* tetragonal InGa2PSb2 (space group I-4m2): PBEsol mean atomic volume 27 Å^3/atom
* trigonal CaCd2P2 (space group P-3m1): PET-OMAD-S (machine-learned potential) mean atomic volume 22 Å^3/atom; vs experiment: volume = 22.28 Å³/atom (diffraction)
* KI (space group Fm-3m): rSCAN mean atomic volume 45 Å^3/atom; vs experiment: volume = 44.09 Å³/atom (diffraction)
* AuCu3-type MgPd3: PET-OMat-S (machine-learned potential) mean atomic volume 16 Å^3/atom
* rhombohedral SrHgO2 (space group R-3m): PET-OMat-S (machine-learned potential) mean atomic volume 21 Å^3/atom; vs experiment: SrHgO2 (P3221): volume = 20.14 Å³/atom (diffraction)
* α-Mg: WC mean atomic volume 23 Å^3/atom; vs experiment: volume = 23.24 Å³/atom (diffraction)
* InGaN2 (space group R3m): PBEsol mean atomic volume 13 Å^3/atom
* Nb (space group Im-3m), at 1.5 GPa: r2SCAN mean atomic volume 18 Å^3/atom; vs experiment: Nb (Im-3m) at ambient pressure: volume = 18.56 Å³/atom (diffraction)
* NaCl-type LaP, at a pressure of 8 GPa: rSCAN mean atomic volume 26 Å^3/atom; vs experiment: LaP (Fm-3m) at ambient pressure: volume = 27.18 Å³/atom (diffraction)
* CsCl-type IrAl: PBEsol mean atomic volume 13 Å^3/atom
* trigonal MgZnO2 (space group P3m1): r2SCAN mean atomic volume 12 Å^3/atom
* Ta3NbC4 (space group Pm-3m): PBEsol mean atomic volume 11 Å^3/atom
* zinc-blende ZnSe (space group F-43m): PBE mean atomic volume 24 Å^3/atom; vs experiment: volume = 22.76 Å³/atom (diffraction)
* antifluorite Li2Te (space group Fm-3m): PBEsol mean atomic volume 22 Å^3/atom; vs experiment: volume = 22.93 Å³/atom (diffraction)
* CuNi2Si (space group Fm-3m): SevenNet-0 (machine-learned potential) mean atomic volume 11 Å^3/atom
* cubic BAs (space group F-43m), +1.2% (001) biaxial strain: PET-OMat-S (machine-learned potential) mean atomic volume 14 Å^3/atom; vs experiment: unstrained BAs (F-43m): volume = 13.63 Å³/atom (diffraction)
* hexagonal Sn2CuIn (space group P-6m2): r2SCAN mean atomic volume 24 Å^3/atom
* rhombohedral CuAl3 (space group R-3m): PET-OMAD-S (machine-learned potential) mean atomic volume 15 Å^3/atom
* MoAl3 (space group Pm-3m): PBEsol mean atomic volume 15 Å^3/atom; vs experiment: MoAl3 (Cm): volume = 15.11 Å³/atom (diffraction)
* fluorite CeO2, +0.75% (001) biaxial strain: PBEsol mean atomic volume 13 Å^3/atom; vs experiment: unstrained CeO2 (Fm-3m): volume = 13.18 Å³/atom (298 K, diffraction)
* rock-salt TiN (space group Fm-3m): PBE mean atomic volume 10 Å^3/atom; vs experiment: volume = 9.49 Å³/atom (diffraction)
* tetragonal Al (space group I41/amd): PBEsol mean atomic volume 19 Å^3/atom; vs experiment: Al (Fm-3m): volume = 16.41 Å³/atom (diffraction)
* tetragonal TiH2 (space group P42/mnm): PET-OMat-S (machine-learned potential) (remark: doubtful: it relaxed to a cell whose proportions differ from the given one's by over 8%) mean atomic volume 8 Å^3/atom; vs experiment: TiH2 (Fm-3m): volume = 7.42 Å³/atom (diffraction)
* B2 MgAg, at a pressure of 10 GPa: LDA mean atomic volume 15 Å^3/atom; vs experiment: MgAg (Pm-3m) at ambient pressure: volume = 17.64 Å³/atom (diffraction)
* tetragonal LiBO2: PW91 mean atomic volume 7 Å^3/atom; vs experiment: LiBO2 (P21/c): volume = 9.26 Å³/atom (diffraction)
* tetragonal YC2 (space group I4/mmm), at 6 GPa: r2SCAN mean atomic volume 13 Å^3/atom; vs experiment: YC2 (I4/mmm) at ambient pressure: volume = 13.95 Å³/atom (diffraction)
* Hf2RuC (space group P63/mmc): MACE-MPA-0 (machine-learned potential) mean atomic volume 15 Å^3/atom
* NaTaN2 (space group R-3m), -0.8% biaxial strain in the (11-20) plane: r2SCAN mean atomic volume 12 Å^3/atom
* trigonal InB2N2P (space group P3m1): PBEsol mean atomic volume 11 Å^3/atom
* La3ScAs4 (space group Pm-3m): PET-OMAD-S (machine-learned potential) mean atomic volume 27 Å^3/atom
* CaC2-type SrC2: TPSS mean atomic volume 19 Å^3/atom; vs experiment: volume = 19.09 Å³/atom (diffraction)
* cubic TiF2 (space group Fm-3m): PBE mean atomic volume 12 Å^3/atom; vs experiment: volume = 11.42 Å³/atom (diffraction)